Computed values

* Cl8Ga2InTl (P-3, trigonal): r²SCAN+rVV10 average volume per atom 30 A^3/atom
* BaSr4In2 (R-3m): r2SCAN average volume per atom 42 A^3/atom
* IrGa4Al (I4/mcm): r2SCAN average volume per atom 17 A^3/atom
* NaTi2SbO6 (P4mm): r2SCAN average volume per atom 13 A^3/atom
* IrMnO4 (Pnc2, orthorhombic): r²SCAN+U average volume per atom 10 A^3/atom
* B4CuLi6O10 (P1, triclinic): r2SCAN average volume per atom 9 A^3/atom; vs expt.: volume = 9.40 Å³/atom (153 K, diffraction)
* Cs3ErNd2S6 (C2/m, monoclinic): r²SCAN+rVV10 average volume per atom 30 A^3/atom
* CsO6OsPt (Imma, orthorhombic): r2SCAN average volume per atom 14 A^3/atom
* CsPbIBr2 (P4/mbm): r²SCAN+rVV10 average volume per atom 42 A^3/atom
* CaHfNi4Si4 (P4/mmm, tetragonal): r2SCAN average volume per atom 14 A^3/atom
* CoDy8Ga3 (P6_3mc, hexagonal): r2SCAN average volume per atom 25 A^3/atom
* ErK3O6Y2 (C2/m, monoclinic): r2SCAN average volume per atom 16 A^3/atom
* Cl6CsPuSn (C2, monoclinic): r²SCAN+rVV10 average volume per atom 36 A^3/atom
* AlBaCuSr (R3m, rhombohedral): r²SCAN+rVV10 average volume per atom 36 A^3/atom
* C20H24N2O14Rb2 (P-1): r²SCAN+rVV10 average volume per atom 10 A^3/atom
* Ga5Mg6Sn (Cmmm, orthorhombic): r2SCAN average volume per atom 19 A^3/atom